Calculations on Cu2TlSe2O10 in C2/m (+3% biaxial strain in the (001) plane) with LDA yield a volume of 13.6 Å³/atom.
Measurements on unstrained LaB2C2 (P4/mbm) find a = 5.402, c = 3.959 Å (diffraction). With PBE, we obtain for LaB2C2 in #127 (+1% biaxial strain in the (001) plane) a lattice constant a of 5.456 Å, a lattice constant c of 3.965 Å, a density of 5.194 g/cm³, a mean distance to the nearest neighbour of 1.812 Å, a shortest distance from La to its first shell of neighbours of 2.851 Å and a longest distance from La to its first shell of neighbours of 2.897 Å.